DFT results

HfMoSi (Pnma, No. 62) by MACE-MPA-0 (machine-learned potential) => volume 17 Å³/atom
LaSi2NbO8 (I-4m2) by HSEsol => theoretical band gap 3.8 eV
BiNbO4 (Cmmm) by TPSS => hole mass (harmonic mean over directions) 0.365 m_e
Si5C3Ge2 (Imm2, No. 44) by DFT-LDA => density of states within about 0.2 eV of the Fermi level 0.148 states/eV per atom
Al3AsSb2 (Imm2, No. 44), +2.4% biaxial strain in the (001) plane by DFT-LDA (remark: without LO-TO splitting) => highest zone-center phonon frequency 337 cm-1
Cu2PbGeS4 (I-4) by DFT-LDA => theoretical smallest direct gap 1.008 eV; vs experimental value: Cu2PbGeS4 (P31): smallest direct gap 1.78 eV (powder, diffuse reflectance)
YScGaN3 (P3m1, No. 156) by PET-OMat-S (machine-learned potential) => shear modulus (Hill average) 53.66 GPa, Young's modulus (Hill average) 146.0 GPa, elastic constant C11 311.5 GPa, elastic constant C12 134.0 GPa, elastic constant C13 83.33 GPa, elastic constant C33 343.4 GPa
Bi3SbTe6, 2D sheet, +3.2% biaxial strain in its plane by MS2 => energy relative to the unstrained cell 13.83 meV/atom, mean in-plane stress, positive in tension 2.074 N/m